When alpha-BiFeO3 is calculated with DFT (LDA), the bulk modulus is 124 GPa. When BiFeO3 (R3c) is measured, the bulk modulus is 100 GPa (powder, synchrotron XRD in a diamond anvil cell at room temperature).

We ran AM05 on D03 Fe3Ga and found that its bulk modulus is 207 GPa.

We ran PET-OMat, Reuss's bound at 300 K, on a structure that the potential relaxed and DFT didn't on wurtzite-derived BeSiN2 and found that its bulk modulus is 218 GPa.

We ran optB86b-vdW on YAP (YAlO3) and found that its bulk modulus is 198 GPa. Experimentally, it has a bulk modulus of 192 GPa (isothermal equation of state from diffraction to 8.8 GPa).

We ran AM05 on hercynite (FeAl2O4) and found that its bulk modulus is 195 GPa. Experiment gives FeAl2O4 (Fd-3m) a bulk modulus of 211 GPa.

We ran rVV10 on calcite-type MgCO3 and found that its bulk modulus is 112 GPa. Experiment gives MgCO3 (R-3c) a bulk modulus of 107 GPa (calcite structure, powder, 300 K, high-pressure energy-dispersive XRD).

We ran DFT (LDA) on chalcopyrite ZnSnP2 and found that its bulk modulus is 78 GPa. Experiment gives ZnSnP2 (I-42d) a bulk modulus of 69.4 GPa (chalcopyrite, 298 K).

When Ba4Ru3O10 (Cmce) is calculated with BLYP, the bulk modulus is 89 GPa. Experimentally, it has a bulk modulus of 113.3 GPa (X-ray diffraction to 5.4 GPa).

When body-centered orthorhombic BeH2 is calculated with r2SCAN0, Reuss's bound, as under hydrostatic pressure, the bulk modulus is 26 GPa.

When W5B21 (P6_3/m) is calculated with revPBE, the bulk modulus is 276 GPa.

When karrooite (MgTi2O5) (Cmcm) is calculated with DFT (LDA), the bulk modulus is 185 GPa. When it is measured, the bulk modulus is 158 GPa (karrooite (pseudobrookite type), disordered cations, K' fixed at 4, high-pressure X-ray diffraction).